intermetallic Sc4RhCu2Ga in No. 166 was studied in r2SCAN meta-GGA, where its lattice parameter along the a axis equals 4.606 angstrom, its unit-cell parameter c equals 22.62 angstrom, its crystal density equals 5.749 g/cm3, its ⟨dNN⟩ equals 2.778 angstrom and its minimum nearest-neighbour distance equals 2.742 angstrom.
BaPtGa in P213 was studied in GGA-PBEsol, where its lattice parameter along the a axis equals 6.811 angstrom.
In the lab, Li9NS3 (Pm-3m) shows a = 5.525 Å (powder X-ray diffraction). Li9NS3 in Pm-3m was studied in r2SCAN meta-GGA, where its lattice parameter along the a axis equals 5.484 angstrom.
AgAuGa2Se4 in I-4 was studied in r2SCAN meta-GGA, where its lattice parameter along the a axis equals 5.960 angstrom and its unit-cell parameter c equals 11.12 angstrom.
Within GGA-PBEsol, intermetallic FeCo2Pd2 in No. 2 is found to have a lattice parameter along the a axis of 2.632 angstrom, a b of 4.482 angstrom, a unit-cell parameter c of 5.759 angstrom, a crystal density of 10.33 g/cm3, a ⟨dNN⟩ of 2.485 angstrom and an average distance d_avg from Pd to the 12 nearest atoms of 2.641 angstrom.
lanthanum gold aluminum germanide (La2Au3Al4Ge) in No. 115 was studied in r2SCAN meta-GGA, where its lattice parameter along the a axis equals 4.452 angstrom and its unit-cell parameter c equals 10.43 angstrom.
Within r2SCAN meta-GGA, Ge substituting for Ga (next to 3 As and 1 Te) in Ga5As3Te3 in No. 25 (1 in 15) is found to have a lattice parameter along the a axis of 4.108 angstrom, a b of 12.30 angstrom, a unit-cell parameter c of 5.833 angstrom, an average bond length at the dopant site (4 nearest neighbors) of 2.588 angstrom and a ΔV_atom/V_atom of 0.863 %.
Measurements on LuAgTe2 (trigonal, CuScS2 type, P3m1) find a density of 8.06 g/cm³ (X-ray). lutetium silver telluride (LuAgTe2) in No. 164 was studied in HSE06 hybrid DFT, where its lattice parameter along the a axis equals 4.309 angstrom, its unit-cell parameter c equals 7.024 angstrom, its crystal density equals 7.911 g/cm3, its ⟨dNN⟩ equals 3.043 angstrom and its minimum nearest-neighbour distance equals 3.041 angstrom.
Vanadium substituting for Ti in titanium iron aluminum silicide (Ti3FeAl3Si2) in No. 189 (11.1% V) was studied in r2SCAN meta-GGA, where its lattice parameter along the a axis equals 6.396 angstrom, its unit-cell parameter c equals 3.690 angstrom, its average bond length at the dopant site (11 nearest neighbors) equals 2.765 angstrom and its ΔV_atom/V_atom equals -1.020 %.
aluminum tin telluride (Al2SnTe) in No. 122 was studied in r2SCAN meta-GGA, where its lattice parameter along the a axis equals 6.224 angstrom and its unit-cell parameter c equals 12.51 angstrom.
Within r2SCAN meta-GGA, Nb3N2 in R-3c is found to have a lattice parameter along the a axis of 5.262 angstrom, a unit-cell parameter c of 15.55 angstrom, a crystal density of 8.196 g/cm3, a ⟨dNN⟩ of 2.139 angstrom and a minimum nearest-neighbour distance of 2.139 angstrom.
Within r2SCAN meta-GGA, Cd substituting for Cu in Pt2CuAl in P4/mmm (1 in 8) is found to have a lattice parameter along the a axis of 3.982 angstrom, a unit-cell parameter c of 3.532 angstrom, an average bond length at the dopant site (12 nearest neighbors) of 2.781 angstrom and a ΔV_atom/V_atom of 1.825 %.
BaRuP in P4/nmm was studied in r2SCAN meta-GGA, where its lattice parameter along the a axis equals 4.056 angstrom, its unit-cell parameter c equals 10.01 angstrom, its crystal density equals 5.433 g/cm3, its ⟨dNN⟩ equals 2.665 angstrom and its minimum nearest-neighbour distance equals 2.331 angstrom.
Na substituting for In in cadmium indate in No. 141 (1 in 8) was studied in r2SCAN meta-GGA, where its lattice parameter along the a axis equals 6.496 angstrom, its unit-cell parameter c equals 9.303 angstrom, its average bond length at the dopant site (6 nearest neighbors) equals 2.354 angstrom and its ΔV_atom/V_atom equals 0.794 %.
Within r2SCAN meta-GGA, Pt5NiGeSi2 in No. 119 is found to have a lattice parameter along the a axis of 3.912 angstrom, a unit-cell parameter c of 18.08 angstrom, a crystal density of 13.96 g/cm3, a ⟨dNN⟩ of 2.439 angstrom and a minimum nearest-neighbour distance of 2.409 angstrom.
Cl substituting for Br in demicheleite-(Br) (bismuth sulfobromide) in No. 62 (1 in 8) was studied in r²SCAN+D3(BJ), where its lattice parameter along the a axis equals 8.206 angstrom, its b equals 4.051 angstrom, its unit-cell parameter c equals 9.839 angstrom, its average bond length at the dopant site (2 nearest neighbors) equals 2.896 angstrom and its ΔV_atom/V_atom equals -0.697 %.
In substituting for Zn in ecandrewsite (zinc metatitanate) (1 in 8) was studied in r2SCAN meta-GGA, where its lattice parameter along the a axis equals 5.097 angstrom, its unit-cell parameter c equals 13.96 angstrom, its average bond length at the dopant site (6 nearest neighbors) equals 2.163 angstrom and its ΔV_atom/V_atom equals 1.699 %.
Pb substituting for Ga in indium gallium aluminum arsenide (InGa2AlAs4) in No. 121 (1 in 10) was studied in r2SCAN meta-GGA, where its lattice parameter along the a axis equals 5.824 angstrom, its unit-cell parameter c equals 11.63 angstrom, its average bond length at the dopant site (4 nearest neighbors) equals 2.765 angstrom and its ΔV_atom/V_atom equals 2.297 %.
Within GGA-PBEsol, intermetallic Mn2Fe4Co3Ni3 in No. 6 (remark: doubtful) is found to have a lattice parameter along the a axis of 4.917 angstrom, a b of 2.453 angstrom and a unit-cell parameter c of 10.73 angstrom.
Within r²SCAN+D3(BJ), CaThBr6 in Pmma is found to have a lattice parameter along the a axis of 9.089 angstrom, a b of 4.204 angstrom, a unit-cell parameter c of 12.24 angstrom, a crystal density of 5.337 g/cm3 and a ⟨dNN⟩ of 2.969 angstrom.
Within r2SCAN meta-GGA, intermetallic Au2Ga2Sn in No. 194 is found to have a lattice parameter along the a axis of 4.282 angstrom and a unit-cell parameter c of 12.83 angstrom.
Within r2SCAN meta-GGA, zinc aluminum telluride in No. 111 is found to have a lattice parameter along the a axis of 5.945 angstrom and a unit-cell parameter c of 6.099 angstrom.
Within r2SCAN meta-GGA, Al substituting for B in BaSb2B2O7 in No. 155 (1 in 6) is found to have a lattice parameter along the a axis of 5.154 angstrom, a unit-cell parameter c of 22.34 angstrom, an average bond length at the dopant site (4 nearest neighbors) of 1.742 angstrom and a ΔV_atom/V_atom of 3.531 %.
Hf substituting for W in alpha-tungsten trioxide in No. 129 (25% Hf) was studied in r2SCAN meta-GGA, where its lattice parameter along the a axis equals 5.420 angstrom, its unit-cell parameter c equals 3.988 angstrom and its average bond length at the dopant site (5 nearest neighbors) equals 2.038 angstrom.